- ordered AlP₀.₄As₀.₆ [I4̄m2]: r2SCAN meta-GGA mean atomic volume 21.9 Å3/atom
- BiSb3S4Te2 [Pm]: optB86b-vdW mean atomic volume 27.5 Å3/atom
- CuAgCoBr₄ [I4̄]: HSE06 hybrid DFT mean atomic volume 29.5 Å3/atom
- CrCuSi₂Te₆ [R3]: r²SCAN+D3(BJ) mean atomic volume 26.9 Å3/atom
- SnHg₃ZnTe₅ [R3m]: r2SCAN meta-GGA mean atomic volume 35.9 Å3/atom
- ordered Sn₀.₂₅Ge₀.₅Si₀.₂₅S₂ [P4̄]: optB88-vdW mean atomic volume 24.3 Å3/atom
- RbSrMg4 [F-43m]: PET-OMAD-S (machine-learned potential) mean atomic volume 32.8 Å3/atom
- Zn4SSe2Te [Amm2]: Stillinger-Weber (force field) mean atomic volume 23.6 Å3/atom
- TaMoNiPt [Pmmm]: SCAN+rVV10 mean atomic volume 14.2 Å3/atom
- Ti₄Mo [I4/m]: HSE03 mean atomic volume 16.8 Å3/atom
- YAg2Ga2 [I4/mmm]: rev-vdW-DF2 mean atomic volume 19.9 Å3/atom
- CsKPdGe2 [P-6m2], -1% biaxial strain in the (10-10) plane: r2SCAN meta-GGA mean atomic volume 41.9 Å3/atom
- Rh₃Ir [Pm3̄m]: PET-OMat-S (machine-learned potential) mean atomic volume 14.1 Å3/atom
- ordered Ga₀.₄Al₀.₆P₀.₆As₀.₄ [R3m], biaxial ε_∥ = +1%, (0001) plane: MACE-MPA-0 (machine-learned potential) mean atomic volume 22.2 Å3/atom
- LuIr2 [Fd-3m]: r2SCAN meta-GGA mean atomic volume 17.3 Å3/atom [measured: volume 17.30 Å³/atom (diffraction)]
- CuZn2GaS4 [I-42m]: DFT (PBEsol) mean atomic volume 18.7 Å3/atom [measured: volume 19.03 Å³/atom (299 K, diffraction)]